Crystal & Symmetry & Case & expt. & Theory & Remark & Result \\
\hline
Ba$_2$Bi$_2$O$_5$ & P4/mmm & - & - & MACE-MPA-0 (machine-learned potential) & - & formation energy from the elements -2.0 eV per atom \\
Ag3VTe4 & P-43m & - & - & PET-MAD-S 1.6 (machine-learned potential) & - & frequency of the lowest Γ-point optical mode (negative values denote imaginary frequencies) 33.16 1/cm \\
HgMn$_3$STe$_3$ & Amm2 & - & - & vdW-DF2 & not the ground state & net spin moment 1.8 μ_B/atom \\
ordered SrLaAgSe$_{2.5}$S$_{0.5}$ & C2/m & - & - & DFT-PBEsol & - & CBM effective mass 0.42 m0 \\
Sb3Al2AsN2P2 & Cm & - & - & hybrid DFT (HSE06) & - & average DOS within approximately ±0.2 eV of the Fermi level 0.063 states/eV per atom \\
WV3N4 & Pmm2 & - & - & MS2 & doubtful: it includes the strain energy of another functional's geometry & formation energy from the elements -1.1 eV per atom \\
ordered Sc$_{0.5}$In$_{0.25}$Al$_{0.25}$N & R3m & - & - & PBEsol on HSE06 bands+SOC & - & 300 K electron mobility averaged over x, y and z 236.7 cm² V⁻¹ s⁻¹; μ$_e$,ab (300 K) 266.2 cm² V⁻¹ s⁻¹; electron mobility (∥ c, 300 K) 177.7 cm² V⁻¹ s⁻¹; average electron mobility in the strained plane at room temperature 266.2 cm² V⁻¹ s⁻¹; μ$_e$,⊥(300 K) along the strain-plane normal 177.7 cm² V⁻¹ s⁻¹; orientation-averaged mobility of holes at room temperature 114.7 cm² V⁻¹ s⁻¹ \\
ZrW$_2$N$_3$ & Cm & - & - & DFT (r2SCAN) & - & mass per unit volume 12.85 g cm⁻³; average nearest-neighbor distance 2.176 angstrom; lattice parameter a 7.666 angstrom; b-axis lattice constant 2.925 angstrom; unit cell dimension c 5.900 angstrom; conventional unit-cell parameter β 101.8 ° \\
nickel orthosilicate & Fd$\bar{3}$m & -1.5% isotropic strain within the (111) plane & unstrained Ni2SiO4 (Pnma): ordered moment 2.08 μB (for Ni, 2 K, neutron powder diffraction) & hybrid DFT (HSE06) & - & maximum spin magnetic moment on a single atom 1.738 μ_B; E$_{strain}$ 5.289 meV atom⁻¹; mean in-plane stress σ$_∥$ (positive = tensile) -6.156 GPa \\
ordered Zn$_{1.5}$Cd$_{0.5}$OSe & C2 & - & - & DFT (r2SCAN) & doubtful & mean high-frequency relative permittivity 6.385; n$_{avg}$ (long-wavelength limit, mean over directions) 2.527 \\
α-VIr & Cmmm & under uniaxial strain of +2.4% in the [010] direction & - & HSE12s & - & average DOS within approximately ±0.2 eV of the Fermi level 0.142 states/eV per atom; E$_{strain}$ 9.512 meV atom⁻¹; uniaxial stress σ (positive in tension) 9.248 GPa \\
ordered SrMnSn$_{0.5}$Ge$_{0.5}$ & Imma & - & - & DFT (r2SCAN) & not the ground state; doubtful & volume 27 Å3/atom \\
ScZrRuZn & F$\bar{4}$3m & - & - & DFT-PBEsol & - & average DOS within approximately ±0.2 eV of the Fermi level 0.722 states/eV per atom; isotropic shear modulus μ (Hill approximation) 40.70 GPa; isotropic Young's modulus in the Voigt–Reuss–Hill (VRH) scheme 111.1 GPa; C11 177.4 GPa; C12 116.8 GPa; C44 49.57 GPa \\
ZrV5N6 & P-3m1 & on the lattice of ZrTi5N6 & - & hybrid DFT (HSE06) & - & theoretical band gap E$_g$ 0.0 eV \\
wurtz-stannite copper zinc silicon sulfide & - & +2.25% uniaxial deformation along [001], cell otherwise fixed & unstrained Cu2ZnSiS4 (wurtz-stannite, Pmn21): smallest direct gap 3.48 eV (single crystal, E parallel to c, extrapolated to 0 K, piezoreflectance) & hybrid DFT (HSE06) & - & theoretical minimum direct band gap 2.613 eV \\
Rb$_2$SF$_4$Cl$_2$ & I4/mmm & keeping the Cs$_2$SF$_4$Cl$_2$ lattice & - & GW (G₀W₀@r2SCAN) & - & theoretical band gap E$_g$ 4.9 eV \\
Sr$_4$SnTe$_5$ & R$\bar{3}$m & - & - & PBEsol0 & - & theoretical band gap E$_g$ 2.6 eV \\
Pb4SnS5 & I4/mmm & - & Pb0.8Sn0.2S (alloy, Pnma): band gap 1.22 eV (295 K, diffuse reflectance) & hybrid DFT (HSE06) & - & theoretical band gap E$_g$ 0.5 eV \\
ZnAlPS & R3m & - & - & DFT (r2SCAN) & without LO-TO splitting & highest-frequency Γ mode without LO–TO splitting 456 1/cm \\
TiSi$_2$C$_3$ & P3m1 & pressure: 10 GPa & - & DFT (r2SCAN) & doubtful: two programs disagree under PBEsol & κ$_L$ along the c axis at room temperature 68.45 W m-1 K-1 \\
LaLuY$_2$O$_6$ & Pm & - & - & r2SCAN+D3(BJ) & doubtful: it includes the strain energy of another functional's geometry & formation energy from the elements -3.8 eV per atom \\
ordered GaP$_{0.2}$Sb$_{0.8}$ & R3m & - & - & PET-OMat-S (machine-learned potential) & - & formation energy from the elements -0.2 eV per atom \\
CrVO4-type indium vanadate & - & under uniaxial strain of -0.8% in the [100] direction & - & HSE06+BSE & - & binding energy of the lowest Q = 0 exciton 1.077 eV; lowest bright exciton energy 3.799 eV; 589 nm refractive index with excitonic contributions included 2.097 \\
BeGeN$_2$ & I$\bar{4}$2d & +0.8% isotropic strain within the (100) plane & - & TM & doubtful: the cell isn't fully relaxed & volume 9 Å3/atom \\
VFeO$_3$ & R3c & - & - & DFT-PBEsol & doubtful: the result may have an error that comes from the set-up or the analysis & maximum zone-centre vibrational frequency of the computational cell 563.0 1/cm \\
Ti$_3$Au$_2$Ga & P4/mmm & - & - & optB88-vdW & - & formation energy from the elements -0.4 eV per atom \\
Ta$_3$CrRu$_4$ & Im$\bar{3}$m & - & - & DFT-PBEsol & - & mass per unit volume 13.88 g cm⁻³; average nearest-neighbor distance 2.687 angstrom; lattice parameter a 6.206 angstrom; mean distance d$_{avg}$ of the 8 nearest atoms from the Ta site 2.687 angstrom \\
MgSc$_2$SiO$_6$ & R$\bar{3}$ & - & - & DFT-PBEsol & - & formation energy from the elements -3.2 eV per atom \\
AsP & P$\bar{3}$m1 & - & - & vdW-DF-C09 & doubtful: it relaxed to a cell whose proportions differ from the given one's by over 8%; without LO-TO splitting & highest-frequency Γ mode without LO–TO splitting 403 1/cm \\
AgIn2NiBiSb & C2 & - & - & DFT-PBEsol & - & average DOS within approximately ±0.2 eV of the Fermi level 0.476 states/eV per atom; isotropic shear modulus μ (Hill approximation) 16.34 GPa; isotropic Young's modulus in the Voigt–Reuss–Hill (VRH) scheme 45.85 GPa; Hill-averaged Poisson ratio 0.403; longitudinal sound speed in the polycrystalline material 3.261 km s⁻¹; aggregate shear-wave velocity V$_S$ 1.316 km s⁻¹ \\
Pt$_3$CuAl$_2$ & P3m1 & - & - & hybrid DFT (HSE06) & - & C33 299.0 GPa; C44 34.46 GPa; Hill-averaged Poisson ratio 0.369; longitudinal sound speed in the polycrystalline material 4.197 km s⁻¹; aggregate shear-wave velocity V$_S$ 1.911 km s⁻¹; Debye temperature from elastic wave velocities 261.8 K \\
AgZn$_2$GaSe$_4$ & I$\bar{4}$2m & under uniaxial strain of -2.4% in the [110] direction & - & DFT (r2SCAN) & - & E$_{strain}$ 2.931 meV atom⁻¹; uniaxial stress σ (positive in tension) -1.654 GPa \\